crystal; space group; case; experimental value; theory; remark; result
Ta-Cr-Mn compound TaCr2Mn; F-43m; -; -; LAK; -; average volume per atom 13 Å³ per atom
cesium silver sulfide (CsAgS); P63/mmc; -; -; PET-OMAD-S (machine-learned potential); -; "isotropic shear modulus μ (Hill approximation) 19.25 GPa; VRH Young's modulus 48.89 GPa; C11 77.17 GPa; C12 34.57 GPa; C13 15.55 GPa; C33 48.61 GPa"
ordered Ga0.2Al0.8N; Imm2; ε_[100] = +0.5%, uniaxial; -; PBEsol; -; average volume per atom 11 Å³ per atom
tin fluoride (SnF4); I-43m; external pressure of 6 GPa; SnF4 (I4/mmm) at ambient pressure: volume = 13.01 Å³/atom (diffraction); HSE06+D3; -; average volume per atom 12 Å³ per atom
Mg-Pt-Al compound MgPtAl5; P4/mmm; -; -; r2SCAN; -; average DOS within approximately ±0.2 eV of the Fermi level 0.312 states/eV per atom
CdZn2PBr3; Pm; -; -; evGW@r2SCAN; -; calculated smallest valence-to-conduction band gap at the same k-point 3.562 eV
LiZnPO4; I-4; -; LiZnPO4 (Cc): volume = 11.97 Å³/atom (diffraction); r2SCAN; -; average volume per atom 12 Å³ per atom
AsLa2O2SbZn2; P4mm; +2.4% biaxial strain in (001), no Poisson relaxation; -; HSE06; -; "calculated smallest valence-to-conduction band gap at the same k-point 0.800 eV; strain-induced change in total energy 13.23 meV atom⁻¹; average in-plane stress (tensile positive) 4.112 GPa"
cobalt nickel telluride (CoNiTe4); P2/m; -; -; PBEsol+DMFT; -; "largest persistent d-electron local moment in the paramagnet 0.076 μ_B; max. instantaneous d moment 1.326 μ_B; quasiparticle mass renormalization 1.120"
strontium lead oxide (Sr3PbO4); Amm2; +1.5% (100) biaxial strain; -; r2SCAN; -; "strain-induced change in total energy 3.933 meV atom⁻¹; average in-plane stress (tensile positive) 2.322 GPa"
BGaNP; Pmc21; -; -; HSE06; -; average volume per atom 12 Å³ per atom
lithium nickel antimonide (LiNi4Sb); F-43m; -; -; LDA; -; formation energy from the elements -0.1 eV per atom
Ir4Pd2InGa5; I4/mmm; -; -; PET-OMAD-S (machine-learned potential); -; formation energy from the elements -0.4 eV per atom
Hg4SSe2Te; R3m; -; -; PBEsol; without LO-TO splitting; ω_max(Γ) 240 1/cm
Cl6Ge2Pb; C2/m; -; -; r2SCAN; -; "calculated density 3.005 g/cm3; average distance from each atom to its closest neighbor 2.407 angstrom; unit-cell edge length a 13.07 angstrom; b-axis length 7.621 angstrom; β (conventional cell) 107.8 deg; average distance from the Cl site to its first coordination shell 2.347 angstrom"
cobalt aluminum silicide (Co2AlSi); Fm-3m; -; -; LDA; -; average volume per atom 11 Å³ per atom
Pd2CuSn4; R-3m; at 1 GPa; -; r2SCAN; -; frequency of the lowest Γ-point optical mode (negative values denote imaginary frequencies) 52.09 1/cm
Cu2Ir; Cmcm; -; -; PBEsol; -; average volume per atom 12 Å³ per atom
Cu-Ag-In compound CuAg2In; I4/mmm; -; -; HISS; -; "average DOS within approximately ±0.2 eV of the Fermi level 0.257 states/eV per atom; mean magnitude of the group velocity on the Fermi surface 14.11 10⁵ m/s"
AuLiO2Te2Y2; P-4m2; +2.4% strain along [100], no Poisson relaxation; -; PBEsol; without LO-TO splitting; ω_max(Γ) 459 1/cm
H2In2SeTe; P-6m2; -; -; PBEsol; -; formation energy from the elements 0.1 eV per atom
HfS3Te3TiZr; P1; -; -; SCAN+rVV10; -; formation energy from the elements -1.3 eV per atom
AlBN2; Pmc21; +1% (001) biaxial strain; -; r2SCAN; -; "longest B–neighbour distance in the first coordination sphere 1.703 angstrom; ε⊥ (normal to the (001) plane) -0.531 %"
SiSn; R-3m; +1% uniaxial strain along [0001]; -; LDA; -; "average DOS within approximately ±0.2 eV of the Fermi level 0.235 states/eV per atom; mean magnitude of the group velocity on the Fermi surface 4.762 10⁵ m/s"